HSEsol predicts that ZnLi2SiSe4 (I-4) has a calculated minimum direct energy gap of 3.67 eV, a crystal density of 3.96 g/cm³ and a signed distance to the hull of all other phases (positive above) of -13 meV atom⁻¹.
r2SCAN predicts that manganese perrhenate (MnRe2O8) (P-3m1) has an enthalpy of formation of -1.85 eV per atom.
r2SCAN predicts that Cu4Na4Se3S (P4mm) has a crystal density of 4.67 g/cm³, a signed distance to the hull of all other phases (positive above) of 46 meV atom⁻¹ and a cohesive energy of 3.26 eV per atom.
DD-r2SCANH with spin-orbit coupling predicts that CePbSr4O8 (P2/m) has a calculated band-gap energy of 3.94 eV.
r2SCAN predicts that PdMg2Sr (Cmcm) has an enthalpy of formation of -0.45 eV per atom.
PBE gives SmSiO2N (P4/mmm) a crystal density of 7.45 g/cm³ and a signed distance to the hull of all other phases (positive above) of 330 meV atom⁻¹.
r2SCAN gives PaAs (Fm-3m) a crystal density of 10.52 g/cm³, a signed distance to the hull of all other phases (positive above) of -170 meV atom⁻¹, a cohesive energy of 5.83 eV per atom and an electronic DOS g(E_F) of 0.82 per eV per atom.
HSE06 predicts that LuAsO4 (I41/amd) has a calculated minimum direct energy gap of 6.03 eV, a crystal density of 6.86 g/cm³ and a signed distance to the hull of all other phases (positive above) of -185 meV atom⁻¹.
r2SCAN gives ScSrCl5 (I4/mmm) an enthalpy of formation of -2.53 eV per atom.
r2SCAN+rVV10 predicts that CoLaSi (P4/nmm) has a V/N of 19.7 Å3/atom.
r2SCAN gives LiCrTe2 (P-3m1) a maximum on-site magnetic moment of 3.21 μB, a volume magnetization μ_0M of 0.00 T and an energy of the lowest non-ferromagnetic order relative to the ferromagnetic state of -3 meV per magnetic atom. Experimentally, LiCrTe2 (P-3m1) has an ordered moment of 3.09 μB (for Cr, 1.8 K, neutron powder diffraction).
r2SCAN+rVV10 predicts that α-gold monoselenide has a crystal density of 9.75 g/cm³, a signed distance to the hull of all other phases (positive above) of -54 meV atom⁻¹, a cohesive energy of 3.34 eV per atom and an electronic DOS g(E_F) of 0.10 per eV per atom.
r2SCAN gives AlCmO3 (Pnma) a V/N of 10.6 Å3/atom.
PBE predicts that Y7As3 (P6_3mc) has a V/N of 26.7 Å3/atom.
r2SCAN gives NaMnGe (P4/nmm) an energy of the lowest non-ferromagnetic order relative to the ferromagnetic state of 16 meV per magnetic atom.
r2SCAN gives Pd2Mg (Immm) an elastic shear modulus of 36 GPa and a Young's modulus (Y) of 98 GPa.